Calculated properties

AlTi (#129); DFT-PBEsol; cell volume per atom: 16 Å³ per atom
β-WP₂, +1% axial strain in the [010] direction; DFT-PBE; cell volume per atom: 15 Å³ per atom [measured: unstrained WP2 (Cmc21): volume = 14.64 Å³/atom (diffraction)]
SrGa2HfO6 (R32); SevenNet-0 (machine-learned potential); cell volume per atom: 11 Å³ per atom
Ti₂LaKO₆ (#38), -2% isotropic strain within the (001) plane; DFT-PBEsol; cell volume per atom: 11 Å³ per atom
Ga₂BaAs₂ (#14); DFT-PBEsol; cell volume per atom: 25 Å³ per atom [measured: volume = 25.62 Å³/atom (200 K, diffraction)]
KZn2 (Fd-3m); DFT-r2SCAN; cell volume per atom: 24 Å³ per atom
bcc Ca; DFT-r2SCAN; cell volume per atom: 44 Å³ per atom [measured: Ca (Fm-3m): volume = 43.93 Å³/atom (298 K, diffraction)]
ordered Hf₀.₅Ti₀.₅O₂ (#119); SevenNet-l3i5 (machine-learned potential); cell volume per atom: 13 Å³ per atom
AlBNP (Cm); r²SCAN+rVV10; cell volume per atom: 13 Å³ per atom
Ge₂BiGaTe₅ (#156), +3% axial strain in the [11̄00] direction; rev-vdW-DF2; cell volume per atom: 30 Å³ per atom
GeSi₂N₄ (#11), +1.6% axial strain in the [010] direction; DFT-PBEsol; cell volume per atom: 11 Å³ per atom
Ta2NbMoP4 (P3m1); PET-OMat-S (machine-learned potential); cell volume per atom: 16 Å³ per atom
PbSrHfTiO6 (F-43m); DFT (LDA); cell volume per atom: 13 Å³ per atom
ZrHfAl₄C₅ (#160), -2% isotropic strain within the (0001) plane; SevenNet-l3i5 (machine-learned potential); cell volume per atom: 12 Å³ per atom
B2 NiAl (Pm-3m); TPSS; cell volume per atom: 12 Å³ per atom [measured: volume = 11.96 Å³/atom (diffraction)]
ordered CdSe₀.₇₅S₀.₂₅ (#215); PET-OMat-S (machine-learned potential); cell volume per atom: 29 Å³ per atom
NiCuRu₂ (#47); WC; cell volume per atom: 12 Å³ per atom
ZrAl₂Ba₃O₈ (#8); SevenNet-0 (machine-learned potential); cell volume per atom: 14 Å³ per atom
Li₂NaSb (#225); DFT-PBEsol; cell volume per atom: 20 Å³ per atom
Tl₄Pt (#229), pressure: 2 GPa; DFT-r2SCAN; cell volume per atom: 28 Å³ per atom
ordered AlP₀.₄As₀.₆ (#119), -1% axial strain in the [100] direction; DFT-PBEsol; cell volume per atom: 22 Å³ per atom
ordered Mg₀.₂Zn₀.₈O (#8); DFT-PBE; cell volume per atom: 12 Å³ per atom
rock-salt SnP (Fm-3m); DFT-PBE; cell volume per atom: 22 Å³ per atom
ZnAl (Fd-3m); PET-OMat-S (machine-learned potential); cell volume per atom: 17 Å³ per atom